Formula  Space group  System  Functional  Remark  Result  measured
Ta2NS  Amm2, No. 38  uniaxial strain ∥ [010]: +1.2%  DFT-PBEsol  -  lattice constant a 5.931 Å; lattice parameter b 9.269 Å; lattice parameter c 6.041 Å; mass per unit volume 12.24 g/cm³; avg. NN distance r_NN 2.161 Å; shortest N–neighbor distance in the first coordination shell 1.976 Å  -
Ru3Cu  P-6m2, No. 187  -  DFT-r2SCAN  -  electronic density of states near the Fermi level (within about 0.2 eV) 0.697 states/eV per atom; ⟨v_F⟩ 5.348 10⁵ m/s  -
L10 iron palladium  P4/mmm, No. 123  -  EAM (force field)  -  G_H 55.50 GPa; Hill-averaged Young's modulus 150.6 GPa; elastic modulus C11 268.0 GPa; elastic modulus C12 105.9 GPa; elastic modulus C13 156.8 GPa; elastic modulus C33 202.2 GPa  -
CuGaW2O8  P2, No. 3  +0.75% shear, axes [001] and [010]  RPBE  -  E_strain 0.121 meV/atom; shearing stress (τ) 0.446 GPa  -
Sb4Se3Te3  Pm, No. 6  -3% axial strain along [100] at fixed cross-section  PBEsol0  -  calculated minimum direct band gap 1.444 eV  -
WMo2  Fmmm, No. 69  -  SevenNet-0 (machine-learned potential)  -  frequency of the lowest Γ-point optical mode (negative values denote imaginary frequencies) 76.78 1/cm  -
HfSi5N8  Pm  -  rev-vdW-DF2  -  conduction-band effective mass 0.97 m_e  -
InGaSe2  R3m  -1.6% biaxial strain in the (0001) plane  DFT (LDA)  -  E_strain 4.251 meV/atom; avg. in-plane stress (+ = tension) -1.704 GPa  -
WMoO6  Pmm2, No. 25  biaxially strained by -3% in the (001) plane  SevenNet-0 (machine-learned potential)  -  E_strain 33.17 meV/atom; avg. in-plane stress (+ = tension) -11.05 GPa  -
WSTe  -  free-standing 2D crystal, both in-plane lattice constants changed by -1%  PET-MAD-S 1.6+D3(BJ) (machine-learned potential)  -  E_strain 3.221 meV/atom; mean normal membrane stress (tension positive) -1.664 N/m  -
CrOCl (chromium(III) oxide chloride)  -  free-standing 2D crystal  DFT-PBEsol  -  lattice constant a 3.160 Å; lattice parameter b 3.833 Å; avg. NN distance r_NN 2.079 Å; geometric thickness (center to center of the outermost atoms) 5.041 Å  -
InGa2P2As  Imm2, No. 44  +2.4% axial strain along [100] at fixed cross-section  DFT-PBEsol  -  avg. NN distance r_NN 2.436 Å; shortest Ga–neighbor distance in the first coordination shell 2.400 Å; longest Ga–X distance (X = first-shell neighbor) 2.451 Å  -
Mo3WSi8  Immm, No. 71  biaxially strained by +1.5% in the (010) plane  DFT-PBE  -  electronic density of states near the Fermi level (within about 0.4 eV) 0.125 states/eV per atom; E_strain 8.549 meV/atom; avg. in-plane stress (+ = tension) 6.751 GPa  -
HgI (dimercury diiodide)  F-43m, No. 216  -  rev-vdW-DF2  -  V/N 46.8 Å^3/atom  HgI (I4/mmm): volume = 35.39 Å³/atom (diffraction)
Y2GeSiO7  Cm, No. 8  -  HSE06@PBE  -  calculated E_gap 6.17 eV  -
BaGeO2S  P4/mmm, No. 123  at the lattice parameters of BaTiO2S  DFT-PBEsol  doubtful  electronic density of states near the Fermi level (within about 0.2 eV) 0.247 states/eV per atom  -
Sn2BiTaO6  Pmm2  -  rev-vdW-DF2  -  V/N 16.6 Å^3/atom  -
NbWS4  -  sheet, +4% biaxial strain in its plane  CHGNet 0.3.0 (machine-learned potential)  -  E_strain 31.39 meV/atom; mean normal membrane stress (tension positive) 3.931 N/m  -
Ge3N4  P31c  +3.6% uniaxial strain along [0001]  DFT-PBEsol  -  lattice constant a 8.155 Å; lattice parameter c 6.163 Å; mass per unit volume 5.125 g/cm³; avg. NN distance r_NN 1.842 Å; shortest Ge–neighbor distance in the first coordination shell 1.831 Å; longest Ge–X distance (X = first-shell neighbor) 1.871 Å  unstrained Ge3N4 (P31c): a = 8.202, c = 5.941 Å (powder); unstrained Ge3N4 (α, P31c): density = 5.25 g/cm³
CaZnGeSe3  P-6, No. 174  -  PET-OMat-S (machine-learned potential)  -  elastic modulus C11 64.60 GPa; elastic modulus C12 50.74 GPa; elastic modulus C13 11.71 GPa; elastic modulus C33 96.91 GPa; elastic modulus C44 -36.61 GPa  -
NaMnAs  P4/nmm, No. 129  biaxially strained by +2.4% in the (110) plane  DFT (LDA)  -  max. atomic spin moment m_s 3.106 Bohr magnetons; E_strain 6.018 meV/atom; avg. in-plane stress (+ = tension) 2.080 GPa  unstrained NaMnAs (P4/nmm): ordered moment = 4.01 μB (powder, for Mn, 14 K, neutron diffraction)
YAlO3 (yttrium monoaluminate)  R-3c, No. 167  -  DFT-PBEsol  -  calculated minimum direct band gap 5.080 eV  -
Mn2FePtZn4  Pmmm  +2% uniaxial strain along [100]  DFT-PBEsol  -  magnetic moment 1.07 μ_B/atom  -
Ag2CO3 (disilver carbonate)  C2/m, No. 12  at 5 GPa  DFT-PBE  doubtful: the gap is so narrow that the bands may be inverted  hole effective mass m_h* harmonically averaged over directions 1.493 m_e  -
L12 HfIr3  -  -  optB88-vdW  -  elastic modulus C44 201.7 GPa; polycrystalline Poisson's ratio ν (Hill average) 0.271; polycrystalline longitudinal sound velocity 4.918 km s⁻¹; polycrystalline shear wave velocity 2.758 km s⁻¹; θ_D from elastic constants 365.3 K  -
A-lanthanum sesquioxide  -  -  DFT-PBE  -  total (electronic + ionic) dielectric constant 30.8  static permittivity = 30 (hexagonal)
HfZrTiN3  C2/m  -0.5% biaxial strain in the (001) plane  TPSS  -  electronic density of states near the Fermi level (within about 0.4 eV) 0.314 states/eV per atom  -
1T-stannic selenide  P-3m1, No. 164  +3.6% shear, axes [1-100] and [0001]  TASK  -  calculated E_gap 1.31 eV  unstrained SnSe2 (1T layered hexagonal (trigonal), P-3m1): band gap = 1.0 eV (optical absorption)
Zr2TiSnTe8  P2/m, No. 10  -  DFT-PBEsol  -  calculated E_gap 0.00 eV  -
Eu10Ru6Zn3Al  R3, No. 146  -  PBE+U  -  lattice constant a 14.14 Å; lattice parameter c 8.732 Å  -
Cd2P2O7 (cadmium diphosphate)  C2/m, No. 12  -  DFT-PBE  -  mass per unit volume 4.641 g/cm³; avg. NN distance r_NN 1.676 Å; lattice constant a 6.922 Å; lattice parameter b 9.028 Å; lattice parameter c 4.666 Å; interaxial angle β in the conventional cell 101.8 degrees  Cd2P2O7 (P-1): density = 4.965 g/cm³
AlTaO2Se2  Cmmm  -  PW91  -  electronic density of states near the Fermi level (within about 0.2 eV) 0.173 states/eV per atom  -